DFT results

ordered Mg₀.₇₅Hg₀.₂₅Te in P4̄3m (at 8 GPa) was studied in HSE, where its calculated lowest direct band-gap energy E_dir equals 2.228 eV.

ScNi₂Pb in Fm3̄m was studied in PBEsol+DMFT, where its calculated Eg equals 0.0 eV.

Within SevenNet-0+D3(BJ) (machine-learned potential), MgSnO₃ (magnesium metastannate) in P2₁/m is found to have a formation energy per atom of -2.0 eV/atom.

Within r²SCAN, YNbO₄ (yttrium niobate) in I4₁/amd is found to have a total (electronic + ionic) dielectric constant of 13.

Within GGA-PBEsol, VMoSi2 in Pmm2 (on the lattice of TiMoSi2) is found to have an average nearest-neighbour interatomic distance of 2.585 angstrom and an average V-site bond length (12 nearest neighbors) of 2.738 angstrom.

Within HSE06+D3(BJ), P (phosphorus) in P3̄m1 (remark: doubtful: it relaxed to a cell whose proportions differ from the given one's by over 8%) is found to have a calculated Eg of 0.0 eV. When P (black phosphorus (orthorhombic), Cmce) is measured, the band gap is 0.33 eV (4.4 K, scanning tunneling spectroscopy).

Within SevenNet-0+D3(BJ) (machine-learned potential), Hf₂GeS₄Se₂ in Cm is found to have a bulk modulus B0 of 34 GPa.

Within HISS, Ni2TaPO7 in Cm (remark: not the ground state; without LO-TO splitting) is found to have a highest phonon wavenumber at q = 0 (without LO–TO splitting) of 1151 cm⁻¹.

V₂CrFe in C2 was studied in GGA-PBEsol, where its mean density of states in a window of roughly ±0.4 eV centred on EF equals 0.994 states/eV per atom and its ω_max(Γ) of the simulation cell equals 336.9 cm⁻¹.

Within PET-OMat-S (machine-learned potential), Mo₄Ru in I4/m is found to have a cell volume per atom of 15 Å³ per atom.

Within r²SCAN, AgPN2 in I-42d (at 16 GPa) is found to have a cell volume per atom of 10 Å³ per atom.

Ti₂WAl₃ in R3̄m was studied in PBEsol+DMFT, where its largest screened d-shell local moment in the paramagnetic phase equals 0.205 μB, its highest instantaneous on-site magnetic moment of the d electrons equals 1.610 μB and its quasiparticle mass enhancement equals 1.181.

AuCu2 in C2/m was studied in HSE, where its calculated Eg equals 0.0 eV.

Within r2SCAN+rVV10, Sn₂SSe₂Te in P3m1 is found to have a volumetric mass density of 5.697 g/cm3, an average nearest-neighbour interatomic distance of 2.720 angstrom, a lattice parameter a of 3.847 angstrom, a c-axis lattice parameter of 12.62 angstrom and an average distance from the Sn site to the atoms in its nearest-neighbour shell of 2.690 angstrom.

Within r2SCAN+D3(BJ), Ga7AlSe8 in P3m1 is found to have a minimum optical phonon frequency ω_min at the Γ point (imaginary modes negative) of 12.49 cm⁻¹.

NaBeAs in P4/nmm was studied in r²SCAN, where its cell volume per atom equals 17 Å³ per atom. Experimentally, NaBeAs (P63/mmc) has a volume of 18.85 Å³/atom (diffraction).